Computed values

ZrNi2Si2 in I4/mmm, Cu substituting for Ni, 1 in 10 / r²SCAN / lattice constant a 3.749 Å / lattice constant c 9.693 Å / mean distance from the doped site to its 4 nearest neighbours 2.303 Å / change in volume per atom 0.458 %
MgLaRhSi2 in I-4m2 / r²SCAN / lattice constant a 4.168 Å / lattice constant c 10.85 Å
GeMn3 in Fm-3m, No. 225 / r²SCAN (remark: doubtful: the cells may be in different spin or electronic states, so their differences needn't come from the stated change) / lattice constant a 5.909 Å / density 7.643 g/cm³ / mean distance to the nearest neighbour 2.559 Å / mean distance from Ge to its 8 nearest neighbours 2.559 Å
stannite Cu2HgSiTe4, Ge on the Si site (Ge_Si), 1 out of 5 / r²SCAN / lattice constant a 6.154 Å / lattice constant c 11.88 Å / mean distance from the doped site to its 4 nearest neighbours 2.635 Å / change in volume per atom 0.460 %
ordered GeS0.25Se0.75 in Pm, No. 6, Cl on the S site (Cl_S) (site 1 of 2), 1 out of 4 / r2SCAN+rVV10 / lattice constant a 9.047 Å / lattice constant b 3.747 Å / lattice constant c 11.78 Å / mean distance from the doped site to its 3 nearest neighbours 2.806 Å / change in volume per atom -0.315 %
BeZn3Te4 in I-42m, Bi substituting for Te, 1 in 16 / r²SCAN / lattice constant a 5.978 Å / lattice constant c 12.12 Å / mean distance from the doped site to its 4 nearest neighbours 2.639 Å / change in volume per atom 0.364 %
ScMnSi in P4/nmm / GGA-PBEsol / lattice constant a 3.745 Å / lattice constant c 6.629 Å / density 4.571 g/cm³ / mean distance to the nearest neighbour 2.511 Å / shortest distance between two atoms 2.394 Å; vs expt.: ScMnSi (Fe2P type, P-62m): density = 4.44 g/cm³ (X-ray density, X-ray diffraction)
MoNb2Se10Ta2 in Cm, No. 8, Sb on the Se site (Sb_Se) (site 8 of 10), 1 out of 30 / r2SCAN+D3(BJ) / lattice constant a 5.916 Å / lattice constant b 3.417 Å / lattice constant c 32.34 Å / mean distance from the doped site to its 3 nearest neighbours 2.910 Å / change in volume per atom 0.246 %
AlSr2Zn7 in C222, No. 21, Ba on the Sr site (Ba_Sr), 1 out of 6 / GGA-PBEsol / lattice constant a 6.043 Å / lattice constant b 6.129 Å / lattice constant c 10.73 Å / mean distance from the doped site to its 16 nearest neighbours 3.412 Å / change in volume per atom 1.340 %
InO8ScW2 in P-3m1, No. 164, Mo on the W site (Mo_W), 8.33% Mo doping / HSE / lattice constant a 5.841 Å / lattice constant c 7.568 Å / mean distance from the doped site to its 4 nearest neighbours 1.754 Å / change in volume per atom -0.107 %
MnPrSi in P4/nmm, No. 129 / GGA-PBEsol / lattice constant a 3.923 Å / lattice constant c 6.998 Å / density 6.904 g/cm³ / mean distance to the nearest neighbour 2.568 Å / shortest distance between two atoms 2.374 Å; vs expt.: a = 4.124 Å
TiBi2 in Fddd / r²SCAN / lattice constant a 5.796 Å / lattice constant b 10.24 Å / lattice constant c 19.65 Å / density 10.61 g/cm³ / mean distance to the nearest neighbour 2.981 Å / shortest distance between two atoms 2.942 Å; vs expt.: a = 5.765, b = 10.316, c = 19.488 Å (single crystal, 298 K, single-crystal X-ray diffraction, on the paper's own axes)